Calculated properties

trigonal Mg₃Zn₃S₂Te₄ in P3m1 was studied in HISS, where its volume per atom equals 27.4 Å^3/atom.
Within DFT (PBEsol), tetragonal Zn₂SiO₄ in I4̄2m is found to have a hole eff. mass (directional harmonic avg.) of 1.761 mₑ, a VRH shear modulus G of 35.28 GPa, a Hill Young's modulus E_H of 95.41 GPa, a C11 of 138.5 GPa and a C12 of 87.45 GPa.
Within hybrid DFT (HSE06), rhombohedral Ga₇N₂P₂As₃ in R3m (+1.5% biaxial strain in the (0001) plane) is found to have a calculated band gap of 0.00 eV.
Within SCAN+rVV10, cubic MnAl in Pm3̄m (-1% biaxial strain in the (111) plane) (remark: doubtful) is found to have an energy difference ΔE with respect to the unstrained lattice of 2.823 meV/atom.
Within DFT (LDA), tetragonal Zn₂Cu in P4/nmm (-3.6% biaxial strain in the (001) plane, other dimensions held) is found to have a D(E) averaged from about 0.2 eV below to about 0.2 eV above E_F of 0.204 states/eV per atom.
Within BEEF-vdW, cubic ZrNi₄Sn in F4̄3m is found to have a D(E) averaged from about 0.2 eV below to about 0.2 eV above E_F of 1.098 states/eV per atom.
Within DFT (PBEsol), rhombohedral Sr₂BiNbO₆ in R3̄ is found to have a calculated direct band gap of 2.031 eV.
tetragonal BiSbOS₂ in P4/nmm (-3% biaxial strain in the (001) plane) was studied in SevenNet-l3i5+D3(BJ) (machine-learned potential), where its volume per atom equals 19.9 Å^3/atom.
orthorhombic Ag₃PS₄ in Pmn2₁ (+0.5% biaxial strain in the (001) plane) was studied in DFT (PBEsol), where its volume per atom equals 20.7 Å^3/atom. Experimentally, unstrained Ag3PS4 (Pmn21) has a volume of 21.32 Å³/atom (diffraction).
trigonal Sr₃Ti₂ZrO₉ in P3̄m1 (-1.2% biaxial strain in the (0001) plane) was studied in DFT (r2SCAN), where its volume per atom equals 12.5 Å^3/atom.
Within HISS, tetragonal V₄MoAl in P4/mmm is found to have a minimum optical phonon frequency ω_min at the Γ point (imaginary modes negative) of 42.71 1/cm.
Within r²SCAN+SOC, monoclinic Ca₄Cd₂SbAsBi₂ in Cm (remark: doubtful: it includes the strain energy of another functional's geometry) is found to have a formation energy per atom of -0.91 eV per atom.